{"formula": "hexagonal SnGe", "sg": "P63mc", "xc": "r2SCAN meta-GGA", "ρ [g/cm3]": 5.526, "mean distance to the closest neighbouring atom [Å]": 2.650, "unit-cell edge length a [Å]": 4.320, "c [Å]": 7.116, "closest interatomic contact involving tin [Å]": 2.650}
{"formula": "MoTe2", "case": "sheet, +1.5% uniaxial strain along a shortest lattice vector", "xc": "MACE-MPA-0 (machine-learned potential)", "E(ε) − E(0) [meV per atom]": 1.298, "uniaxial stress as force per unit width (positive for tension) [N/m]": 0.732}
{"formula": "cubic terbium arsenide (TbAs)", "sg": "Fm-3m", "case": "-2.25% (001) biaxial strain", "xc": "DFT (PBEsol)", "N(EF) [states/eV per atom]": 2.712, "mean Fermi velocity ⟨vF⟩ [10⁵ m/s]": 0.534, "spin polarisation of the electronic states near the Fermi level [%]": -94.93, "maximum local spin moment [μB]": 5.816, "E(ε) − E(0) [meV per atom]": 17.24, "mean in-plane stress σ∥ (positive = tensile) [GPa]": -5.183, "experiment": "unstrained TbAs (Fm-3m): ordered moment = 7.7 μB (powder, for Tb, neutron diffraction)"}
{"formula": "cubic SiSn", "sg": "Pm-3m", "xc": "r2SCAN meta-GGA", "ρ [g/cm3]": 5.809, "mean distance to the closest neighbouring atom [Å]": 3.009, "unit-cell edge length a [Å]": 3.475, "closest interatomic contact involving tin [Å]": 3.009}
{"formula": "HInO2", "sg": "Pmn21", "case": "-3% uniaxial strain along [001]", "xc": "DFT (PBEsol)", "unit-cell edge length a [Å]": 3.317, "b lattice parameter [Å]": 4.611, "c [Å]": 5.136, "ρ [g/cm3]": 6.250, "mean distance to the closest neighbouring atom [Å]": 1.426, "shortest bond length from O to its first coordination sphere [Å]": 1.088, "experiment": "HInO2 (Pmn21): a = 3.27, b = 4.56, c = 5.26 Å (diffraction, on the paper's own axes); unstrained HInO2 (Pmn21): density = 6.25 g/cm³ (X-ray density)"}
{"formula": "cubic IrSi2", "sg": "Fm-3m", "case": "ε_[001] = -2.4%, uniaxial", "xc": "DFT (PBEsol)", "lowest ω_opt(Γ) (< 0 if imaginary) [1/cm]": 268.0}
{"formula": "SnHfS4", "sg": "Cmmm", "xc": "r2SCAN+rVV10", "remark": "doubtful: it includes the strain energy of another functional's geometry", "heat of formation [eV per atom]": -1.10}
{"formula": "rhombohedral Cu2Mg2CO", "sg": "R3m", "xc": "SevenNet-0 (machine-learned potential)", "C11 [GPa]": 108.6, "C12 [GPa]": 78.53, "C13 [GPa]": 61.05, "C33 [GPa]": 91.82, "C44 [GPa]": 23.07}
{"formula": "tetragonal PbSn4S5", "sg": "I4/mmm", "xc": "vdW-DF", "remark": "doubtful: the gap is so narrow that the bands may be inverted", "directionally averaged hole effective mass (harmonic mean) [mₑ]": 0.110}
{"formula": "monoclinic SnGe3Si2N8", "sg": "Pm", "case": "ε_[100] = +2.4%, uniaxial", "xc": "HSE06@PBE", "theoretical smallest direct gap [eV]": 3.498}
{"formula": "tetragonal Ba3Sn2TiO9", "sg": "P4/mmm", "case": "+0.8% (100) biaxial strain", "xc": "r2SCAN meta-GGA", "atomic volume [Å³/atom]": 13.8}
{"formula": "SrGaAl2Si", "sg": "P-3m1", "case": "-1% uniaxial strain along [1-100]", "xc": "RPBE", "N(E) within ~0.2 eV of EF [states/eV per atom]": 0.294}
{"formula": "tetragonal CdHgSe2", "sg": "P-4m2", "case": "under an applied pressure of 2 GPa", "xc": "DFT-LDA", "atomic volume [Å³/atom]": 26.7}
{"formula": "trigonal VSnSe4", "sg": "P-3m1", "xc": "HSEsol", "maximum local spin moment [μB]": 1.339}
{"formula": "TaMoTe4", "sg": "P-6m2", "case": "+2.4% biaxial strain in the (0001) plane", "xc": "LDA (VWN)", "N(E) within ~0.2 eV of EF [states/eV per atom]": 0.529}
{"formula": "monoclinic In2GaAlN4", "sg": "Cm", "case": "ε_[100] = -2%, uniaxial", "xc": "PET-OMat-S (machine-learned potential)", "atomic volume [Å³/atom]": 13.3}
{"formula": "hexagonal barium bromide (BaBr2)", "sg": "P-62m", "case": "fixed BaCl2 cell", "xc": "HSE06@PBE", "theoretical smallest direct gap [eV]": 4.626}
{"formula": "orthorhombic Sn3SiO8", "sg": "Immm", "xc": "HSEsol", "theoretical band-gap energy [eV]": 2.87}
{"formula": "trigonal Ag2PbBiI", "sg": "P3m1", "xc": "rev-vdW-DF2", "heat of formation [eV per atom]": -0.04}
{"formula": "tetragonal CaMgNH", "sg": "I-4m2", "case": "fixed CaMgNF cell", "xc": "DFT (PBE)", "theoretical smallest direct gap [eV]": 1.877}
{"formula": "FeBr2", "case": "sheet, on the lattice of FeCl2", "xc": "DFT (PBEsol)", "total magnetic moment per atom [μB/atom]": 1.33}
{"formula": "orthorhombic Pb4Zr2Sb2O13", "sg": "Imm2", "case": "ε_[100] = -3.6%, uniaxial", "xc": "PBE0@PBE", "theoretical smallest direct gap [eV]": 4.089}
{"formula": "trigonal MgZnO2", "sg": "P3m1", "case": "ε_[0001] = -0.75%, uniaxial", "xc": "PBE+D3", "electron effective mass m* [mₑ]": 0.27}
{"formula": "TiO2", "sg": "Fm-3m", "case": "on the lattice of ZrO2", "xc": "DFT (PBE)", "remark": "without LO-TO splitting", "highest phonon wavenumber at q = 0 (without LO–TO splitting) [1/cm]": 427, "experiment": "unstrained TiO2 (rutile, P42/mnm): highest zone-centre phonon = 826 cm⁻¹ (single crystal, B2g mode)"}